Computed values

Q: What does mTASK give for SrAl₂Ge₂O₈ (space group No. 147)?
A: The calculated E_g^dir is 6.833 eV.

Q: What does HSE06 give for CdZnGe₂As₄ (space group No. 82)?
A: The calculated E_g^dir is 0.672 eV.

Measurements on AgGa0.5In0.5Te2 (alloy, I-42d) find a band gap of 1.12 eV (film, 295 K, optical absorption edge).
Task: estimate the RS-DDH+SOC result for Ag₂InGaTe₄ (space group No. 82).
Answer: calculated E_g^dir 0.677 eV

Q: What does HSE06 give for TiSi2C3 (space group P3m1) (-2% uniaxial strain along [0001])?
A: The calculated E_g^dir is 2.146 eV.